Computed values

Calculations on tetragonal ordered Al0.5In0.5N [No. 115] (+3% [100] uniaxial strain, lateral dimensions fixed) with r2SCANh yield a calculated minimum direct band gap of 1.953 eV. Measurements on Al0.5In0.5N (alloy, wurtzite, P63mc) find an optical gap of 2.56 eV (film, sputtered on sapphire, degenerate n-type 10^20-10^21 cm-3, Burstein-Moss shifted).

Calculations on Sr2PtZn [R3m] with DFT-LDA (remark: without LO-TO splitting) yield a highest-frequency Γ mode without LO–TO splitting of 212 cm⁻¹.

Calculations on tetragonal LiO [No. 136] (under 12 GPa pressure) with r2SCAN meta-GGA yield a frequency of the lowest Γ-point optical mode (negative values denote imaginary frequencies) of -98.10 cm⁻¹, an average high-frequency dielectric constant of 2.666, an isotropically averaged refractive index n(λ → ∞) of 1.633 and a birefringence (ne − no) of -0.168.

Calculations on Y2C electride ((0001)-plane biaxial strain: +0.8%) with r2SCAN meta-GGA yield a cell volume per atom of 23.5 Å³ per atom. When unstrained Y2C (R-3m) is measured, the volume is 22.71 Å³/atom (diffraction).

With rVV10, we obtain for trigonal HfPtSSe3 [No. 156] a bulk modulus B0 of 40 GPa.

Calculations on triclinic CdGaAlSe3Te [No. 1] (fixed CdInAlSe3Te cell) with r2SCAN meta-GGA (remark: without LO-TO splitting) yield a highest-frequency Γ mode without LO–TO splitting of 343 cm⁻¹.

With r2SCAN meta-GGA, we obtain for triclinic Na2HgBr2I2 [No. 1] a formation energy from the elements of -1.19 eV per atom.

Calculations on orthorhombic Pb3CdTe4 [No. 47] ((001)-plane biaxial strain: -2%) with r2SCAN meta-GGA yield an average in-plane stress (tensile positive) of -1.870 GPa.

Calculations on Al6P5As [C222] (+2.4% uniaxial strain along [010]) with BEEF-vdW yield a cell volume per atom of 21.5 Å³ per atom.

With HSE06+D3(BJ), we obtain for monoclinic Zr2SSe2Te [No. 6] (under uniaxial strain of +1.6% in the [001] direction) (remark: doubtful: the gap is so narrow that the bands may be crossed or inverted) a calculated minimum direct band gap of 0.427 eV.

With r2SCAN meta-GGA, we obtain for cubic NbRu2Al [No. 225] (under uniaxial strain of -0.8% in the [001] direction) a frequency of the lowest Γ-point optical mode (negative values denote imaginary frequencies) of 206.1 cm⁻¹.

Calculations on WO3 [P-421m] with DFT (PBEsol) yield a cell volume per atom of 13.9 Å³ per atom. As measured, WO3 (P21/c) has a volume of 13.22 Å³/atom (diffraction).

With r2SCAN+rVV10, we obtain for TiB [Pnma] a cell volume per atom of 10.5 Å³ per atom. Experiment gives it a volume of 10.67 Å³/atom (diffraction).

With HSE06 hybrid DFT, we obtain for orthorhombic Si3Al5 [No. 65] (fixed Ga3Al5 cell) (remark: doubtful: it relaxed to a cell whose proportions differ from the given one's by over 8%) an electronic DOS in a window of about ±0.2 eV centered on the Fermi energy of 0.390 states/eV per atom.

With rVV10, we obtain for Ti4S3Se3Te2 [P3m1] a bulk modulus B0 of 36 GPa.

Calculations on triclinic La4Al3GaO12 [No. 2] with HSE06 hybrid DFT yield a frequency of the lowest Γ-point optical mode (negative values denote imaginary frequencies) of 24.49 cm⁻¹.

With HSE06 hybrid DFT, we obtain for monoclinic Mg2Cd2Hg2Te5S [No. 5] a calculated band gap of 1.35 eV.

With TM, we obtain for rhombohedral RbYIn2I6 [No. 146] (remark: doubtful: it includes the strain energy of another functional's geometry) a formation energy from the elements of -1.19 eV per atom.

With DFT-LDA, we obtain for tetragonal MoSi [No. 129] (remark: doubtful) a mean carrier speed at the Fermi energy of 4.214 10⁵ m/s.

Calculations on NbPtCu4 [F-43m] (-0.8% biaxial strain in the (110) plane) with r2SCAN meta-GGA (remark: without LO-TO splitting) yield a highest-frequency Γ mode without LO–TO splitting of 387 cm⁻¹.

Calculations on tetragonal LaHfCu2 [No. 123] (fixed LaHfRh2 cell) with r2SCAN meta-GGA (remark: without LO-TO splitting) yield a highest-frequency Γ mode without LO–TO splitting of 158 cm⁻¹.

Calculations on MgS [P42/mnm] with evGW0@r2SCAN yield a calculated band gap of 5.47 eV.

With r2SCAN meta-GGA, we obtain for chalcopyrite CuGaTe2 [No. 122] (+3% [110] uniaxial strain, lateral dimensions fixed) an energy relative to the unstrained structure of 7.141 meV/atom and a stress along the uniaxial loading direction (positive for tension) of 2.713 GPa.

Calculations on tetragonal In3Ga2AlAs6 [No. 115] with PET-OMat-S (machine-learned potential) (remark: without LO-TO splitting) yield a highest-frequency Γ mode without LO–TO splitting of 343 cm⁻¹.

With r2SCAN meta-GGA, we obtain for cubic CaMgAgY [No. 216] a cell volume per atom of 26.3 Å³ per atom.

With DFT (PBEsol), we obtain for tetragonal ScAlSi [No. 139] (fixed ScAlGe cell) an electronic DOS in a window of about ±0.2 eV centered on the Fermi energy of 0.437 states/eV per atom, an isotropically averaged Drude plasma energy of 4.225 eV, an in-plane Drude plasma frequency of 4.284 eV, an intraband plasma energy for polarisation parallel to the c axis of 4.105 eV, an orientation-averaged ρλ product of 14.43 10⁻¹⁶ Ω m² and a ρ0λ within the basal plane of 14.47 10⁻¹⁶ Ω m².

Calculations on tetragonal NbPd2Al3 [No. 123] with r2SCAN+SOC yield a formation energy from the elements of -0.72 eV per atom.

With r2SCAN meta-GGA, we obtain for tetragonal CaLa2Li3 [No. 123] a frequency of the lowest Γ-point optical mode (negative values denote imaginary frequencies) of 48.27 cm⁻¹.

With MACE-MPA-0 (machine-learned potential), we obtain for tetragonal Sc8Zr2ZnHg [No. 139] a transverse elastic wave velocity in the polycrystal of 2.529 km s⁻¹ and a Debye temperature from elastic constants of 293.3 K.

With r2SCAN meta-GGA, we obtain for orthorhombic Ba2InAlO5 [No. 74] a cell parameter a of 5.860 Å, a lattice parameter b of 15.33 Å, a lattice parameter c of 6.134 Å, a density of 5.983 g/cm^3 and an average nearest-neighbour interatomic distance of 2.083 Å.

With r2SCAN+rVV10, we obtain for monoclinic GeSbTe3 [No. 11] (under 0.5 GPa pressure) (remark: doubtful) an electronic DOS in a window of about ±0.2 eV centered on the Fermi energy of 0.526 states/eV per atom.

With r2SCAN meta-GGA, we obtain for cubic MgTiAuAg [No. 216] a cell volume per atom of 17.1 Å³ per atom.